Computed values

Crystal  Space group  Case  expt.  Theory  Remark  Result
Y3Sc3C2  C2  -  -  DFT-LDA  doubtful: it includes the strain energy of another functional's geometry  formation energy -0.2 eV/atom
Cr5Ni  Cmmm, no. 65  -  -  MEAM (force field)  without LO-TO splitting  highest zone-center phonon 281 cm-1
Pt2Se6Sn  C2/m, no. 12  -  -  r²SCAN+rVV10  -  density 7.697 g/cm³; mean distance to the nearest neighbour 2.532 Å; lattice constant a 11.87 Å; lattice constant b 3.751 Å; lattice constant c 10.39 Å; β of the conventional cell 113.6 °
SiH3Br  Cmc21  -  -  r²SCAN+D3(BJ)  doubtful  hole mass (harmonic mean over directions) 1.414 m_e
Rb3Se3TaTe  Cmc2_1, no. 36  -  -  HSE  -  lattice constant a 10.88 Å; lattice constant b 13.12 Å; lattice constant c 8.769 Å; density 4.257 g/cm³; mean distance to the nearest neighbour 2.818 Å
LiRbTe2Zn  I-4m2, no. 119  -  -  r²SCAN  doubtful  hole mass (harmonic mean over directions) 0.530 m_e
HfAl2F8  C2/m  +2% biaxial strain in the (010) plane  -  SevenNet-0 (machine-learned potential)  -  energy relative to the unstrained cell 4.420 meV/atom; mean in-plane stress, positive in tension 2.465 GPa
Cs2CuAsCl6  Fm-3m  -  -  GAM  -  elastic constant C11 51.63 GPa; elastic constant C12 17.31 GPa; elastic constant C13 20.63 GPa; elastic constant C33 22.44 GPa; elastic constant C44 12.52 GPa
ordered K0.6Na0.4Br  I4/mmm, no. 139  -  -  MS0  -  hole mass (harmonic mean over directions) 1.614 m_e
niningerite (magnesium monosulfide)  -  -  -  HSE  doubtful: it includes the strain energy of another functional's geometry  energy relative to the P3m1 structure -17.99 meV/atom
copper(II) aluminate (CuAl2O4)  P-42m, no. 111  -  CuAl2O4 (Fd-3m): formation enthalpy = -1824 kJ/mol (powder, DSC of the reaction with CO)  MACE-MPA-0 (machine-learned potential)  -  formation energy -2.3 eV/atom
MoSe4Ta2Te2  P3m1, no. 156  +4.5% isotropic strain within the (0001) plane  -  rVV10  -  volume 26 Å³/atom
AlAuMnNi  Pmmm, no. 47  -  -  PET-OMat-S (machine-learned potential)  not the ground state  lowest optical phonon at the zone centre (negative if imaginary) 48.86 cm⁻¹
In3La3Te8Zr  R-3m, no. 166  -  -  PET-OMAD-S (machine-learned potential)  -  bulk modulus 24 GPa
ordered LaNiSn0.5Si0.5As  P4mm, no. 99  (001) biaxial strain, ε_∥ = +1%, ε_⊥ = 0  -  r²SCAN+SOC  -  density of states within about 0.2 eV of the Fermi level 0.577 states/eV per atom
H6LiMnRb2  P-3m1, no. 164  -  -  GGA-PBEsol  -  density 2.763 g/cm³; mean distance to the nearest neighbour 1.948 Å; lattice constant a 5.835 Å; lattice constant c 4.869 Å; mean distance from the Rb site to its 18 nearest neighbours 3.236 Å
AlAsBa6Sb  P-6, no. 174  -  -  r²SCAN-L  doubtful: it includes the strain energy of another functional's geometry  formation energy -0.7 eV/atom
AuO2Sb  R-3m, no. 166  -3% isotropic strain within the (0001) plane  -  HSE  -  volume 17 Å³/atom
HgBe4S5  I-4  -  -  r²SCAN  -  density 4.048 g/cm³; mean distance to the nearest neighbour 2.155 Å; lattice constant a 7.986 Å; lattice constant c 5.106 Å; mean distance from the Be site to its 4 nearest neighbours 2.132 Å
CoPt4  I4/mmm, no. 139  -  -  MACE-MPA-0 (machine-learned potential)  -  formation energy -0.1 eV/atom
Cs2RuF6  P-3m1  -  -  SevenNet-l3i5 (machine-learned potential)  -  lowest optical phonon at the zone centre (negative if imaginary) 43.22 cm⁻¹
triiron aluminide (Fe3Al)  I4/mmm, no. 139  (001) biaxial strain, ε_∥ = -3%, ε_⊥ = 0  unstrained Fe3Al (ordered bcc, Fm-3m): ordered moment = 2.14 μB (for Fe, Fe site with eight Fe neighbours)  GGA-PBEsol  -  density of states within about 0.2 eV of the Fermi level 1.115 states/eV per atom; spin polarisation near the Fermi level 0.51 %; largest spin moment on one atom 2.154 μB; mean in-plane stress, positive in tension -10.86 GPa
SbVZr  I4/mmm, no. 139  -  -  MS0  -  volume 19 Å³/atom
Ni4Pd5  Immm, no. 71  -  -  GGA-PBEsol  -  density of states within about 0.2 eV of the Fermi level 1.607 states/eV per atom; spin polarisation near the Fermi level -74.78 %; largest spin moment on one atom 0.799 μB